Calculated properties

## ordered GaTe₀.₂₅Se₀.₂₅S₀.₅ (Fmm2), -1.5% uniaxial deformation along [001]
LAK results
theoretical lowest direct band-gap energy E_dir: 0.397 eV

## sulvanite Cu₃VS₄ (P-43m)
GGA-PBEsol results
theoretical lowest direct band-gap energy E_dir: 1.407 eV

## ZnSe (P6₃mc), cell parameters taken from ZnS
GGA-PBEsol results
theoretical lowest direct band-gap energy E_dir: 1.722 eV
expt.: unstrained ZnSe (wurtzite, P63mc): band gap = 2.8 eV

## HgInGaSe₄ (Aem2), at 2 GPa
DFT-LDA results
theoretical lowest direct band-gap energy E_dir: 0.207 eV

## wurtzite BN, +3% biaxial strain parallel to (0001)
GW (G0W0@PBE) results
theoretical lowest direct band-gap energy E_dir: 9.702 eV
expt.: BN (hexagonal (layered), P63/mmc): smallest direct gap = 6.42 eV (film, 300 K, photocurrent excitation spectroscopy)

## SrSc2ZrO6 (R32)
revPBE results
theoretical lowest direct band-gap energy E_dir: 3.181 eV

## ordered Ge₁.₅Si₁.₅N₄ (Pm), -1.6% biaxial strain parallel to (001)
HSE06@PBE results
theoretical lowest direct band-gap energy E_dir: 5.069 eV

## Cd₃SeTe₂ (I-4m2), +1.6% biaxial strain parallel to (001)
r²SCAN results
theoretical lowest direct band-gap energy E_dir: 1.026 eV

## w-AlN, +2% uniaxial deformation along [0001]
PBE+D2 results
theoretical lowest direct band-gap energy E_dir: 4.060 eV
expt.: unstrained AlN (P63mc): band gap = 6.0 eV (direct)

## In₃P₂As (C222), +1% uniaxial deformation along [010]
GGA-PBE results
remark: doubtful: the gap is so narrow that the bands may be crossed or inverted
theoretical lowest direct band-gap energy E_dir: 0.049 eV

## Ti2Pt2SiGe (P-4m2), -1.6% biaxial strain in the (001) plane
optB88-vdW results
theoretical lowest direct band-gap energy E_dir: 0.903 eV

## ordered GaSe₀.₅S₀.₅ (R3m)
DFT-LDA results
theoretical lowest direct band-gap energy E_dir: 1.050 eV